{"formula": "NaH", "sg": "P63/mmc", "measured": "NaH (Fm-3m): volume = 14.53 Å³/atom (diffraction)", "xc": "r2SCAN", "V/N [Å³ per atom]": 14}
{"formula": "Ca2SbTe4Tl", "sg": "P2_1/m", "xc": "r2SCAN+rVV10", "theoretical density [g/cm³]": 5.81, "energy relative to competing phases [meV per atom]": 37, "cohesive energy of the solid [eV per atom]": 3.50}
{"formula": "PbSnS2", "sg": "Pmc21", "xc": "r2SCAN+rVV10, averaged at 300 K", "average hole effective mass [m0]": 0.54}
{"formula": "ordered Sr0.5Ca0.5I0.5Br1.5", "sg": "Pc", "xc": "r2SCAN+rVV10", "static dielectric constant": 9}
{"formula": "C14 Mg2Sr", "sg": "P6_3/mmc", "xc": "r2SCAN, from the optical spectrum", "free-carrier plasma energy [eV]": 3.61}
{"formula": "AlPmSi", "sg": "I4_1md", "xc": "PBEsol, quasi-harmonic to first order", "PBEsol mean coefficient of linear thermal expansion (CLTE) between 300 and 1000 K [ppm/K]": 10.6, "average linear thermal expansion coefficient at 300 K (PBEsol) [ppm/K]": 9.7, "average Grüneisen parameter at 300 K (PBEsol)": 1.46}
{"formula": "AsPdSe", "sg": "C2/c", "xc": "r2SCAN, on the structure from r2SCAN+rVV10", "high-frequency dielectric constant calculated with r2SCAN": 14.92}
{"formula": "AuH2LiO2", "sg": "Pccm", "xc": "r2SCAN, of the electrons alone", "n_max − n_min": 0.510, "index of refraction (n)": 2.031}